Simulation summary

AlGa3S2Se4 (#8)
functional: MACE-MPA-0 (machine-learned potential)
S-wave velocity of the polycrystalline material: 1.733 km/s
elastic-constant Debye temperature TD: 188.9 K

MoRh2Zn (#139)
functional: hybrid DFT (HSE06)
electronic density of states near the Fermi level (within about 0.2 eV): 0.399 states/eV per atom
Fermi velocity averaged over the Fermi surface: 4.202 10⁵ m/s

AlAu (#164), superlattice period 4 + 4
functional: DFT-PBEsol
remark: doubtful
electronic density of states near the Fermi level (within about 0.4 eV): 0.319 states/eV per atom

AuInSn (#216), with the lattice vectors of InNiSn
functional: HSEsol
calculated band-gap energy: 0.00 eV

F5Rb4Tl (#79)
functional: DFT (r2SCAN)
effective mass of electrons: 1.04 m_e

CuSb2Sn (#65)
functional: HISS
remark: doubtful
Fermi velocity averaged over the Fermi surface: 9.517 10⁵ m/s

CaLiNi2Zn2 (#164)
functional: MACE-MPA-0 (machine-learned potential)
lowest Γ-point phonon frequency excluding acoustic modes (imaginary reported as negative): 60.39 cm⁻¹

Ag2AsCuTe4 (#82)
functional: MACE-MPA-0 (machine-learned potential)
formation energy per atom: -0.04 eV atom⁻¹

MoS4Te (#10), (100) plane strained biaxially by +3%
functional: DFT (LDA)
net magnetization: 0.15 μB/atom

B6Ni5Pt (#8)
functional: DFT (r2SCAN)
cell volume per atom: 9.2 Å³ per atom

TaNbRh4Al6 (I4/mmm)
functional: r²SCAN-L
cell volume per atom: 14.4 Å³ per atom

InTi5 (#123)
functional: DFT (r2SCAN)
formation energy per atom: -0.06 eV atom⁻¹

Cu2I4Mg (#121)
functional: DFT-PBEsol
cell volume per atom: 31.1 Å³ per atom

Zr2N2O (I4/mmm)
functional: PBEsol+U
remark: doubtful
directionally averaged hole effective mass (harmonic mean): 0.743 m_e

zirconium germanate (ZrGeO4) (#88), (001) plane strained biaxially by -0.75%
functional: hybrid DFT (HSE06)
length of lattice vector a: 4.825 Å
c lattice constant: 10.62 Å
crystal density: 6.118 g cm⁻³
⟨dNN⟩: 1.823 Å
shortest O nearest-neighbour distance: 1.763 Å
longest center-to-vertex distance in the O coordination polyhedron: 1.763 Å
experiment: unstrained ZrGeO4 (I41/a): a = 4.866, c = 10.55 Å

ZrVGa (P4/nmm)
functional: DFT (r2SCAN)
remark: without LO-TO splitting
maximum zone-center phonon frequency (no LO-TO splitting): 270 cm⁻¹

BaO10Si2Sr5 (#42)
functional: DFT-PBEsol
cell volume per atom: 14.5 Å³ per atom

Al2MnPb (#139)
functional: HISS
cell volume per atom: 20.1 Å³ per atom

Al2FeRh3 (#123)
functional: PBEsol+SOC
electronic density of states near the Fermi level (within about 0.4 eV): 0.525 states/eV per atom
largest atomic spin magnetic moment: 3.148 μB
maximum absolute m_orb over all atomic sites: 0.050 μB

chalcopyrite MgP2Sn, [110] axis strained uniaxially by +3.6%
functional: DFT (r2SCAN)
energy difference ΔE with respect to the unstrained lattice: 7.156 meV per atom
uniaxial stress (tension positive): 2.513 GPa

CaGeRu3Sn (#187)
functional: mBEEF
electronic density of states near the Fermi level (within about 0.2 eV): 0.927 states/eV per atom
spin polarization near EF: -36.68 %
largest atomic spin magnetic moment: 0.683 μB

CdIn3Sr2 (#8)
functional: DFT-PBEsol
cell volume per atom: 28.4 Å³ per atom

strontium peroxide (SrO2) (#71), [100] axis strained uniaxially by -2%
functional: hybrid DFT (HSE06)
calculated direct band gap: 4.312 eV
energy difference ΔE with respect to the unstrained lattice: 1.620 meV per atom
uniaxial stress (tension positive): -1.669 GPa

barium peroxide (BaO2) (#225)
functional: RPA@r²SCAN
remark: doubtful: it includes the strain energy of another functional's geometry
energy difference ΔE with respect to the I4/mmm phase: 816.0 meV per atom